{"compound": "intermetallic Y3RhPd2Sn3", "space_group": "P-62m, #189", "method": "DFT-LDA", "electronic density of states near the Fermi level (within about 0.2 eV) [states/eV per atom]": 0.462}
{"compound": "intermetallic Ta2Sn", "space_group": "I4/mmm, #139", "system": "Ti atom occupying a Ta lattice site, on 1 of 18 sublattice sites", "method": "r2SCAN meta-GGA", "substitution energy E_sub [eV]": -0.54}
{"compound": "In2TeS4", "space_group": "C2/m, #12", "method": "HSE06+D3", "remark": "doubtful: the cell and its end members may not have kept one structure", "mixing enthalpy with respect to C2/m In2Te5 and C2/m In2S5 [meV per atom]": -156.5}
{"compound": "intermetallic WIr3", "system": "(100) slab, t_film ≈ 9 Å, surface ∥ parent {0001}_hex, Ni replacing the outermost Ir", "method": "HISS", "calculated E_gap [eV]": 0.00}
{"compound": "intermetallic TiPdPb", "space_group": "F-43m, #216", "system": "Al atom occupying a Pb lattice site, on 1 of 8 sublattice sites", "method": "OFR2", "remark": "doubtful: it includes the strain energy of another functional's geometry", "substitution energy E_sub [eV]": -0.37}
{"compound": "tin tantalum oxide SnTaO3", "space_group": "C2, #5", "method": "revPBE0", "remark": "doubtful", "calculated E_gap [eV]": 0.82}
{"compound": "InGaAl2P4", "space_group": "I-42m", "system": "(100) surface, 11.1 Å film", "method": "HSE06 hybrid DFT", "mean NN distance [angstrom]": 2.370, "film thickness t from the outermost nuclear positions [angstrom]": 10.91, "shortest interatomic contact [angstrom]": 2.262}
{"compound": "α-Mg2C3", "system": "Ni atom occupying a Mg lattice site, Ni doping level: 12.5%", "method": "GW (G₀W₀@r²SCAN)", "calculated occupied-unoccupied gap [eV]": 1.457}
{"compound": "TaIrSi", "space_group": "Pnma", "system": "(001) surface, 7.3 Å film", "method": "HSE06 hybrid DFT", "calculated E_gap [eV]": 0.00}
{"compound": "cubic diamond (C)", "method": "r2SCAN meta-GGA", "cell volume per atom [Å^3/atom]": 5.7, "experiment": "volume 5.67 Å³/atom (303 K, diffraction)"}
{"compound": "Cu3Au-type Ni3In", "system": "Zr atom occupying a Ni lattice site, on 1 of 24 sublattice sites", "method": "DFT (PBEsol)", "electronic density of states near the Fermi level (within about 0.4 eV) [states/eV per atom]": 1.130, "total magnetic moment per cell [μ_B]": 0.000, "largest on-site spin moment [μ_B]": 0.000}
{"compound": "intermetallic CaAg3Ga2", "space_group": "P6/mmm, #191", "system": "neutral missing Ga atom, 36 atoms/cell", "method": "optB88-vdW", "electronic density of states near the Fermi level (within about 0.4 eV) [states/eV per atom]": 0.402}